DFT results

Calculations on ZrCuLiS₃ (Cmc2₁) with r²SCAN+rVV10 (remark: without LO-TO splitting) yield a top zone-centre optical mode of 351 cm^-1.
With DFT (r2SCAN), we obtain for WRb₄O₅ (C2) (remark: without LO-TO splitting) a top zone-centre optical mode of 826 cm^-1.
With DFT (r2SCAN), we obtain for CuYPbSe₂S (Cmcm) (remark: without LO-TO splitting) a top zone-centre optical mode of 287 cm^-1.
Calculations on LuCsO₂ (R3m) with DFT (r2SCAN) (remark: without LO-TO splitting) yield a top zone-centre optical mode of 482 cm^-1.
With DFT (r2SCAN), we obtain for RbNa3Mg4F12 (Im-3) (remark: without LO-TO splitting) a top zone-centre optical mode of 470 cm^-1.
With r²SCAN+rVV10, we obtain for HfK₄Te₃Cl₂ (P2₁/m) (remark: without LO-TO splitting) a top zone-centre optical mode of 189 cm^-1.
Calculations on ScOI (C2/m) with r²SCAN+D4 (remark: without LO-TO splitting) yield a top zone-centre optical mode of 571 cm^-1.
With r²SCAN+rVV10, we obtain for Pb₃Te₂I₂ (C2/m) (remark: without LO-TO splitting) a top zone-centre optical mode of 116 cm^-1.
Calculations on PdPtP4 (P21/c) with r²SCAN+rVV10 (remark: without LO-TO splitting) yield a top zone-centre optical mode of 504 cm^-1.
With DFT (r2SCAN), we obtain for low-temperature monoclinic BiBaO₃ (P2₁/c) (remark: without LO-TO splitting) a top zone-centre optical mode of 568 cm^-1. Experiment gives BiBaO3 (monoclinic distorted perovskite, C2/m) a highest zone-centre phonon of 570 cm⁻¹ (Raman scattering).
Calculations on BeNaF₃ (R3) with r²SCAN+rVV10 (remark: without LO-TO splitting) yield a top zone-centre optical mode of 998 cm^-1.
With r²SCAN+rVV10, we obtain for TeO3 (R-3c) (remark: without LO-TO splitting) a top zone-centre optical mode of 849 cm^-1.